| compound | space group | method | remark | bulk modulus K [GPa] | measured |
|---|---|---|---|---|---|
| B1 magnesium selenide | - | r2SCAN | - | 67 | bulk modulus 62.8 GPa (powder, energy-dispersive X-ray diffraction under pressure) |
| BeTe | F-43m | GFN1-xTB (tight binding) | - | 88 | bulk modulus 66.8 GPa (zinc blende (B3), powder, 300 K) |
| titanium niobium nitride (Ti4NbN5) | C2/m, No. 12 | GFN1-xTB (tight binding) | - | 237 | - |
| AgZn | R-3m | PBEsol | - | 111 | - |
| rhenium molybdenum oxide (ReMoO6) | Cmmm, No. 65 | PET-MAD-S 1.6 (machine-learned potential) | - | 177 | - |
| cobalt magnesium chromium oxide (CoMgCr4O8) | F-43m, No. 216 | PET-OMat-S (machine-learned potential) | not the ground state | 168 | - |
| rock-salt LaSe | Fm-3m | r2SCAN | - | 76 | bulk modulus 74 GPa (powder, synchrotron X-ray diffraction in a diamond anvil cell) |
| beryllium cadmium zinc selenide (BeCd3Zn3Se7) | R3m, No. 160 | PET-OMAD-S (machine-learned potential) | - | 57 | - |
| CsCl-type LiAg | - | PBE | - | 43 | - |
| tantalum chromium nitride (TaCrN2) | P-6, No. 174 | MACE-MPA-0 (machine-learned potential) | - | 243 | - |
| intermetallic RhRu2Ag | P3m1, No. 156 | PET-OMat-S (machine-learned potential) | - | 193 | - |
| yttrium indium gallium nitride (Y6InGaN8) | C2/m, No. 12 | SevenNet-l3i5 (machine-learned potential) | - | 171 | - |